Simulation summary

DFT-PBEsol gives triclinic AlGaInSb3 in P1 (ordered, space group P1) a formation energy of 0.05 eV per atom.
DFT-PBEsol predicts that trigonal AlIn5N4Sb2 in P3m1 has a formation energy of -0.10 eV per atom.
hybrid DFT (HSE06) predicts that Y4GaInN6 in C2/m has a formation energy of -1.16 eV per atom.
hybrid DFT (HSE06) predicts that RuPb2 in P4/mmm (remark: doubtful: it includes the strain energy of another functional's geometry) has a formation energy of 0.21 eV per atom.
hybrid DFT (HSE06) gives hexagonal WMnN2 in P63/mmc (remark: doubtful: it includes the strain energy of another functional's geometry) a formation energy of -0.30 eV per atom.
DFT-PBEsol predicts that hexagonal GaFeVC in P63mc has a formation energy of -0.32 eV per atom.
r2SCAN+D3(BJ) gives Rb2I3BrF2 in I4mm (remark: doubtful: it includes the strain energy of another functional's geometry) a formation energy of -1.63 eV per atom.
PET-OMAD-S (machine-learned potential) predicts that hexagonal Au2SrBaSi2 in P-6m2 has a formation energy of -0.66 eV per atom.
rev-vdW-DF2 gives ZrTi2S3Se3 in Cm a formation energy of -1.36 eV per atom.
hybrid DFT (HSE06) predicts that orthorhombic PdCs2Te2 in Immm (remark: doubtful: it includes the strain energy of another functional's geometry) has a formation energy of -0.98 eV per atom.
rVV10 predicts that Tl2NbBr2I4 in I4/mmm (remark: doubtful: it includes the strain energy of another functional's geometry) has a formation energy of -0.95 eV per atom.
r2SCAN+D3(BJ) predicts that rhombohedral TaO2 in R-3m has a formation energy of -2.47 eV per atom.
RPA@r2SCAN gives BiInS3 in R3m a formation energy of -0.63 eV per atom.
PET-OMat-S (machine-learned potential) gives rhombohedral Sn2Ge9Si5 in R3m a formation energy of 0.07 eV per atom.
DFT (r2SCAN) gives Ni2Mn in P-3m1 (remark: not the ground state; doubtful) a formation energy of -0.04 eV per atom.
DFT (LDA) predicts that AuCu2Ag in P4/mmm has a formation energy of 0.00 eV per atom.
MACE-MPA-0 (machine-learned potential) gives Heusler Pd2YSb a formation energy of -0.86 eV per atom.
MACE-MPA-0 (machine-learned potential) gives cubic In2Lu6O in Fm-3m a formation energy of -0.91 eV per atom.
MACE-MPA-0 (machine-learned potential) predicts that tetragonal Ga2Ir2Fe2TiZr in P-4m2 has a formation energy of -0.52 eV per atom.
SCAN+rVV10 predicts that tetragonal AlZn2Au4 in I4/mmm (remark: doubtful: it includes the strain energy of another functional's geometry) has a formation energy of -0.31 eV per atom.
mBEEF gives MgNb3Ir2NiIn2 in Amm2 (remark: doubtful: it includes the strain energy of another functional's geometry) a formation energy of -0.28 eV per atom.
AM05 predicts that tetragonal In2Pd12ZrHf in I4/mmm (remark: doubtful: it includes the strain energy of another functional's geometry) has a formation energy of -0.70 eV per atom.
DFT (LDA) predicts that tetragonal AlMn2W in P4/mmm (remark: doubtful) has a formation energy of -0.18 eV per atom.
DFT (r2SCAN) predicts that monoclinic NbHf3N4 in C2/c has a formation energy of -1.82 eV per atom.
DFT (LDA) predicts that cubic double perovskite NbScPb2O6 has a formation energy of -2.61 eV per atom.
r2SCAN+D3(BJ) gives monoclinic C2H10N2OS3W in P21/c a formation energy of -0.51 eV per atom.
In experiments on NiSi (Pnma), the formation enthalpy is -86.3 kJ/mol. SevenNet-l3i5 (machine-learned potential) gives monoclinic NiSi in C2 a formation energy of -0.33 eV per atom.
PET-OMat-S (machine-learned potential) predicts that Mg3Y2Co2 in Cmmm has a formation energy of -0.15 eV per atom.
DFT (LDA) predicts that MoCo2PtSi5 in Cm (remark: doubtful: it includes the strain energy of another functional's geometry) has a formation energy of -0.49 eV per atom.
DFT (LDA) predicts that Mn2CrSe6 in C2/m (remark: doubtful: it includes the strain energy of another functional's geometry) has a formation energy of -0.38 eV per atom.
MACE-MPA-0 (machine-learned potential) predicts that orthorhombic Cu2LuMg in Amm2 has a formation energy of -0.19 eV per atom.
r2SCAN+SOC gives tetragonal SnGa4Ca5 in P4/mmm (remark: doubtful: it includes the strain energy of another functional's geometry) a formation energy of -0.51 eV per atom.